SrMnIn$_3$ (Pm$\bar{3}$m, cubic), +1% strain applied along the [001] axis
functional: HLE16
highest spin moment of any atom: 3.725 μ_B

Pb$_4$Ga$_4$GeS$_{12}$ (P$\bar{4}$2$_1$c, tetragonal), under biaxial strain of +3.6% in the (001) plane
functional: r2SCAN+rVV10
E(ε) − E(0): 13.08 meV atom⁻¹
average in-plane stress (tensile positive): 2.310 GPa

AlB2-type ZrB2 (P6/mmm), -2% uniaxial strain along [0001]
functional: SevenNet-l3i5 (machine-learned potential)
average volume per atom: 10.2 Å^3/atom
experiment: unstrained ZrB2 (P6/mmm): volume = 10.18 Å³/atom (diffraction)

Cu$_4$Hg$_2$SnGeTe$_8$ (Amm2, orthorhombic)
functional: GGA-PBEsol
average volume per atom: 28.8 Å^3/atom

TaMo$_7$ (P4/mmm, tetragonal), -0.8% strain applied along the [110] axis
functional: EAM (force field)
E(ε) − E(0): 1.057 meV atom⁻¹
uniaxial stress (tension positive): -2.678 GPa

FeNi$_5$ (P4/mmm, tetragonal), under biaxial strain of +3% in the (001) plane
functional: PET-OMat-S (machine-learned potential)
E(ε) − E(0): 12.11 meV atom⁻¹
average in-plane stress (tensile positive): 5.488 GPa

nitrogen dioxide (NO$_2$) (P$\bar{1}$, triclinic), at p = 6 GPa
functional: AK13
computed E$_{gap}$: 2.69 eV

CdHgZn2S4 (Pm), on the lattice of CdHgZn2Se4
functional: Stillinger-Weber (force field)
B$_0$: 53 GPa

FeIr$_3$ (Pm$\bar{3}$m, cubic), -1.6% strain applied along the [001] axis
functional: PBEsol+SOC
magnetic moment per atom: 0.00 Bohr magnetons per atom

Y$_2$AuMg (Fm$\bar{3}$m, cubic), under biaxial strain of -2% in the (111) plane
functional: PET-OMat-S (machine-learned potential)
E(ε) − E(0): 6.985 meV atom⁻¹
average in-plane stress (tensile positive): -2.282 GPa

C$_6$H$_5$BrN$_2$ (P$\bar{1}$, triclinic), at p = 4 GPa
functional: rVV10
computed minimum direct energy gap: 1.607 eV

Sr$_3$MnN$_3$ (P6$_3$/m, hexagonal), under biaxial strain of +1% in the (0001) plane
functional: GGA-PBEsol
average volume per atom: 18.8 Å^3/atom

TbMnSb$_2$ (P4/nmm, tetragonal), under biaxial strain of -1.2% in the (001) plane
functional: HSE
computed E$_{gap}$: 0.00 eV

Sc2Ru3Co (R-3m), -1% uniaxial strain along [0001]
functional: WC
magnetic moment per atom: 0.09 Bohr magnetons per atom

Zn$_2$Hg$_3$Te$_5$ (I$\bar{4}$m2, tetragonal)
functional: HSE
computed E$_{gap}$: 0.77 eV

Cu$_2$GaFeO$_4$ (P$\bar{6}$m2, hexagonal), +2.25% shear, axes [1$\bar{1}$00] and [0001]
functional: HSE
highest spin moment of any atom: 4.171 μ_B
E(ε) − E(0): 0.458 meV atom⁻¹
shear stress: 0.584 GPa